## cubic magnesium germanide
r²SCAN results
theoretical E_gap: 0.4 eV
lab value: band gap 0.57 eV (optical indirect gap)